crystal; symmetry; system; theory; remark; result; experiment
VReSe3Te; Pm; ε_biax = -1% in the (001) plane; PBEsol+DMFT; -; calculated band gap 0.00 eV; -
Al2GeS; I-42d; -; DFT-PBEsol; -; atomic volume 21.9 Å3/atom; -
Ti2Cu3; I4/mmm; -; SevenNet-l3i5 (machine-learned potential); -; atomic volume 13.9 Å3/atom; volume = 13.77 Å³/atom (diffraction)
MgY3Ga2; P4/mmm; -; DFT-r2SCAN; -; bulk modulus B 59 GPa; -
CuHg2AlSe4; Cm; +2% uniaxial strain along [001]; DFT-HSE06; -; calculated band gap 0.61 eV; -
Ca2BiTaO6; C2/m; -; DFT-PBEsol; without LO-TO splitting; top zone-centre optical mode 749 cm^-1; -
SnGe2; P6222; -; MS1; -; near-Fermi-level density of states (DOS, window half-width ≈ 0.2 eV) 0.448 states/eV per atom; -
Hf3Sn2O10; R-3m; -; DFT-PBEsol; -; harmonic average of the effective mass of holes over crystal directions 1.030 m_0; -
MnFe2Al4; R-3m; -; DFT-PBEsol; -; net spin moment 0.72 μB per atom; -
Nb6Cr2Sn; Imm2; -; rMS-RPBEl; -; "reflectance at 589 nm 60.83 %; refractive index n (λ = 589 nm) 3.614; 589 nm extinction coefficient 3.952; refractive index n (λ = 193 nm) 1.078; 193 nm extinction coefficient 2.818"; -
Cr4BC; I422; ε_biax = +0.8% in the (001) plane; MACE-MPA-0 (machine-learned potential); -; atomic volume 9.0 Å3/atom; -
FeIr4In3; P4/mmm; +2.4% biaxial strain in the (001) plane; DFT-PBEsol; -; out-of-plane strain normal to (001) -3.718 %; -